Calculated properties

PBEsol run on Ir-Ni compound IrNi (I4_1/amd, tetragonal), (100) face, d_slab = 7.3 Å finished: calculated energy band gap = 0.00 eV
HSE06 run on Lu2NbVO8 (lutetium niobium vanadium oxide) (C2, monoclinic) finished: calculated energy band gap = 4.20 eV
r2SCAN run on zinc blende boron monophosphide, (110) face, d_slab = 4.8 Å finished: calculated energy band gap = 0.00 eV; vs experiment: bulk BP (zincblende, F-43m): band gap = 2.1 eV (300 K)
r2SCAN run on PbSbO2I (Cmcm, orthorhombic) finished: calculated energy band gap = 2.10 eV; vs experiment: PbSbO2I (alloy, I4/mmm): band gap = 2.48 eV (UV/Vis diffuse reflectance)